Calculated properties

| Crystal | Symmetry | System | Method | Remark | Result | observed |
|---|---|---|---|---|---|---|
| IrCoGeSi | P21 | (001) surface, 9.6 Å film | optB88-vdW | doubtful: it includes the strain energy of another functional's geometry | surface energy σ 1.54 J/m2 | - |
| cadmium chloride | R-3m, No. 166 | 2D sheet, 1 layer | LDA | - | calculated VBM–CBM gap 3.68 eV | bulk CdCl2 (R-3m): band gap 6.4 eV (single crystal, near-normal-incidence reflectance) |
| antiperovskite Ca3PbO | Pm-3m | - | MACE-MPA-0 (machine-learned potential) | - | G_VRH 40.09 GPa; Young's modulus (Voigt–Reuss–Hill average) 96.24 GPa; elastic stiffness constant C11 94.77 GPa; elastic stiffness constant C12 32.86 GPa; elastic stiffness constant C44 47.67 GPa; Voigt-Reuss-Hill Poisson ratio ν_VRH 0.200 | - |
| CuAu-ordered Ga0.5Al0.5N | - | neutral N vacancy, 32-atom cell, from the pure elements | PBEsol | doubtful: it includes the strain energy of another functional's geometry | E_f 4.62 eV | - |
| thorium monoantimonide | - | (001) slab, about 13 Å thick | rev-vdW-DF2 | - | mean density of states in a window of roughly ±0.2 eV centred on EF 0.793 states/eV per atom | - |
| In2S2Te | C2, No. 5 | - | PBE | - | average distance between Te and its 4 nearest neighbours 2.941 angstrom | - |
| MnFe(1 1 0) slab | Pm-3m, No. 221 | 7.8 Å film | LDA | doubtful | workfunction 4.99 eV | - |
| VCrO2Cl2 | Pmm2, No. 25 | - | r²SCAN+rVV10 | - | magnetic moment per atom 0.83 μ_B/atom | - |
| fluorite-type nickel disilicide(1 1 1) slab | - | 6.2 Å film | PBEsol | - | mean distance to the closest neighbouring atom 2.305 angstrom; geometric slab thickness excluding atomic radii 4.387 angstrom; minimum atomic pair distance r_min 2.302 angstrom | - |
| Ge3Si2C(11-20) slab | P3m1, No. 156 | 7.4 Å film | PBEsol | - | CBM depth below vacuum 4.67 eV | - |
| TiPtSi(0 0 1) slab | Pnma, No. 62 | 18.3 Å film | HSE06 | - | workfunction 4.35 eV | - |
| Ag2NiSn | P4/nmm, No. 129 | substitutional Cd impurity at the Ag site (13-fold site), 12.5% Cd | r2SCAN | - | mean density of states in a window of roughly ±0.4 eV centred on EF 0.413 states/eV per atom | - |
| ordered Ca2Si0.5Ge0.5(1 0 1) slab | P4/mmm, No. 123 | 4.1 Å film | PBE0@PBE | - | CBM depth below vacuum 1.74 eV | - |
| PbGe5(1 1 0) slab | C2/m, No. 12 | 8.0 Å film | RPBE+D3 | - | mean density of states in a window of roughly ±0.2 eV centred on EF 0.297 states/eV per atom | - |
| potassium hexafluoroarsenate(11-20) slab | R-3, No. 148 | 11.1 Å film | HSE06@PBE | - | calculated direct band gap 7.986 eV | - |
| In4AlGaP4As2 | Cm, No. 8 | - | r²SCAN+D3(BJ) | doubtful: it includes the strain energy of another functional's geometry | E_f -0.42 eV per atom | - |